GaTiTaO6 (P4_2nm, no. 102), start: r²SCAN
functional: G0W0@r2SCAN
min. E_g^dir (G0W0, r2SCAN start): 3.79 eV
minimum direct gap minus fundamental gap from G0W0 on top of r2SCAN: 0.00 eV

CaPtO3 (Cmcm, no. 63)
functional: G0W0 with the Bethe-Salpeter equation (from r2SCAN)
energy of the lowest-lying direct excitonic state at the G₀W₀+BSE level: 2.48 eV
computed binding energy of the exciton associated with the optical gap: 0.71 eV

Mg3TeO6 (R-3, no. 148)
functional: r²SCAN
energy gain upon hole self-trapping: 0.797 eV
depth of the hole polaron level: 2.17 eV

BaSi (Cmcm, no. 63)
functional: r²SCAN
density ρ: 4.34 g/cc
formation energy with respect to competing phases: -30 meV atom⁻¹
E_coh per atom: 3.88 eV atom⁻¹
total density of states (TDOS) at E_F: 0.24 per eV per atom
experimental value: density 4.433 g/cm³ (X-ray)

Ti8CoOs3 (P4/mmm)
functional: r²SCAN
B_0: 173 GPa

A15 Nb3Au
functional: r2SCAN+rVV10
B_0: 196 GPa

Nd4Mg3Co2 (P2/m, no. 10)
functional: r²SCAN
atomic volume: 26.0 Å³ per atom

Ti2NbGa (Cmcm, no. 63)
functional: r²SCAN
atomic volume: 16.4 Å³ per atom

MoCoB (Pnma, no. 62)
functional: PBEsol
G-modulus: 193 GPa
Young's modulus E: 486 GPa

LaI3(021) slab (Cmcm, no. 63)
functional: r2SCAN+rVV10
surface energy: 0.19 J/m2

ScAs (P63/mmc), no spin
functional: r²SCAN
atomic volume: 21.1 Å³ per atom
experimental value: ScAs (Fm-3m): volume 20.39 Å³/atom (diffraction)

VW7Se16 (P-6m2, no. 187)
functional: HSE06
computed energy gap: 0.00 eV

NaTa3N5 (Cmcm, no. 63), compare: mixture
functional: PBEsol
PBEsol band gap: 0.00 eV

Sc4N3 (R-3m, no. 166)
functional: r²SCAN
magnetization M: 0.00 μB per atom

La7Y24AlO48 (R-3)
functional: HSE06
computed energy gap: 5.25 eV

CaMgAl3(101) slab (I-4m2, no. 119)
functional: r²SCAN
surface energy: 1.02 J/m2

TiNb3O6 (R-3)
functional: r2SCAN+rVV10
density ρ: 5.41 g/cc
formation energy with respect to competing phases: -46 meV atom⁻¹
E_coh per atom: 7.05 eV atom⁻¹

La5Bi3 (P6_3/mcm, no. 193)
functional: r2SCAN, for its lowest face
surface energy γ: 0.72 J/m2
work function: 2.87 eV

AlIr2O6 (P321, no. 150)
functional: r²SCAN
remark: the magnetic order is undecided
magnetization M: 0.18 μB per atom

ZrTi5N4 (C2/m, no. 12)
functional: revTPSS
formation energy from the elements: -1.52 eV atom⁻¹

KMgCl3 (Pnma, no. 62)
functional: r2SCAN+rVV10
G-modulus: 18 GPa
Young's modulus E: 47 GPa

In7RhSe20 (P1)
functional: HSE06
computed direct band gap: 1.77 eV

Pr2Mn3Cu9As7 (P-6, no. 174)
functional: r²SCAN
remark: 4f moments left out; the magnetic order is undecided
magnetization M: 0.23 μB per atom

MgV2Ru3 (P-3m1, no. 164)
functional: r2SCAN+rVV10
G-modulus: 121 GPa
Young's modulus E: 309 GPa

high-temperature BaSiO3, substitutional N impurity at the O site
functional: the study of a defect (r2SCAN, against HSE06's band edges)
defect formation enthalpy at mid-gap E_F under the growth conditions most favourable to the defect: 1.54 eV

wurtzite MgSe (P63mc), neutral Mg vacancy, Mg-rich
functional: r2SCAN+rVV10
formation energy E_f: 5.76 eV

Lu5NiPb3 (P6_3/mcm, no. 193)
functional: r2SCAN+rVV10
G-modulus: 41 GPa
Young's modulus E: 104 GPa

alpha-CaZn2(PO4)2
functional: r²SCAN
atomic volume: 12.7 Å³ per atom

Ba2La3Ti3NbO15 (P3c1)
functional: r²SCAN
magnetization M: 0.00 μB per atom

Ho4O4S3 (Amm2)
functional: r2SCAN+rVV10
density ρ: 7.55 g/cc
formation energy with respect to competing phases: 24 meV atom⁻¹

Mg2RhCu3(11-23) slab (R-3m, no. 166)
functional: r2SCAN+rVV10
work function Φ: 4.18 eV

ZnGeO3 ilmenite
functional: HSE06 with spin-orbit coupling where it matters, over all directions
average electron effective mass: 0.27 m0